Simulation summary

Task: estimate the r2SCAN result for ScOsO4 in I41md.
Answer: formation enthalpy -2.25 eV per atom

Task: estimate the HSE06 result for Ag26W7O34 in P2.
Answer: net magnetic moment μ 0.00 Bohr magnetons per atom

Task: estimate the r2SCAN result for La2NiO5 in P21/c.
Answer: calculated min. direct gap 0.24 eV

Q: What does r2SCAN give for ZnGaAlO4 in P4122?
A: The calculated min. direct gap is 4.00 eV.

Q: What does PET-MAD, harmonic, on a structure that the potential relaxed and DFT didn't give for Ge5Te3 in Cmcm?
A: The lowest zone-center optical phonon frequency (MLIP, imaginary shown as negative) is 13 1/cm, the ω_max(Γ) (MLIP, no LO-TO splitting) is 280 1/cm, the lowest cell-doubling zone-boundary phonon frequency (MLIP, imaginary modes shown as negative) is 7 1/cm, the most negative phonon frequency (MLIP, 0 if no imaginary modes) is 0 1/cm, the phonon ω_max (MLIP) is 280 1/cm and the ⟨ωph⟩ (ML potential) is 145 1/cm.

Task: estimate the HSE06 result for Al2SiO5 in Pbam.
Answer: calculated min. direct gap 6.79 eV
When Al2SiO5 (Pnma) is measured, the band gap is 9.1 eV (single crystal, XPS valence edge plus core-level electron energy loss onset).

Task: estimate the G0W0@r2SCAN (with r2SCAN's spin-orbit coupling added) result for LiSrAs in Pnma.
Answer: calculated lowest direct G₀W₀ quasiparticle gap including SOC 2.10 eV and calculated G₀W₀+SOC gap difference Eg(direct) − Eg(fundamental) 0.00 eV

Q: What does r2SCAN+rVV10 give for SbTe2 in P-3 (treated as non-magnetic)?
A: The formation enthalpy is -0.07 eV per atom.

Q: What does r2SCAN give for the (11-20) surface of AgInS2 in R-3m?
A: The surface energy is 0.40 J m-2.

Q: What does r2SCAN give for Fe2Co3Sn in C2/m?
A: The volume per atom is 12.8 Å³ per atom.

Q: What does r2SCAN+rVV10 give for Hg2ZnS3 in P1?
A: The calculated min. direct gap is 1.58 eV.

Task: estimate the HSE06 result for Ge2ClF3 in P213.
Answer: calculated band gap 4.95 eV

Task: estimate the r2SCAN result for FeCo3Ni3B3 in P63mc.
Answer: formation enthalpy -0.18 eV per atom

Task: estimate the r2SCAN+rVV10 result for TiCoNi2Sb4 in R-3m.
Answer: volume per atom 19.1 Å³ per atom

Task: estimate the r2SCAN result for Cs2CuF6 in I4/mmm.
Answer: volume per atom 19.8 Å³ per atom
Measurements on Cs2CuF6 (Fm-3m) find a volume of 19.41 Å³/atom (diffraction).

Task: estimate the r2SCAN+rVV10 result for WSe5 in P1.
Answer: D_calc 6.63 g/cm^3, formation energy ΔEcp relative to the most competing phases 25 meV per atom and cohesive energy (E_coh) 3.93 eV per atom

Q: What does r2SCAN give for potassium trifluoroargentate(II) (KAgF3) in Pnma?
A: The net magnetic moment μ is 0.00 Bohr magnetons per atom.

Q: What does r2SCAN+rVV10 give for Cs8Pb7ZnO12 in R3?
A: The net magnetic moment μ is 0.00 Bohr magnetons per atom.

Q: What does r2SCAN give for CaNi in R-3m (remark: the magnetic order is undecided)?
A: The net magnetic moment μ is 0.06 Bohr magnetons per atom.

Task: estimate the r2SCAN result for the Au3Ga4Al2(0001) surface in P-3m1.
Answer: surface energy 0.82 J m-2

Q: What does r2SCAN give for Cr5C2Se in Cmmm?
A: The net magnetic moment μ is 0.14 Bohr magnetons per atom.

Q: What does HSE06 give for scandium sesquisulfide (Sc2S3) in R-3?
A: The calculated band gap is 2.45 eV.
Measurements on Sc2S3 (Fddd) find a band gap of 2.8 eV.

Q: What does r2SCAN give for molybdenum iron boride (Mo2FeB2) in P4/mbm?
A: The net magnetic moment μ is 0.00 Bohr magnetons per atom.

Task: estimate the r2SCAN result for KSiON in Ima2.
Answer: formation enthalpy -1.82 eV per atom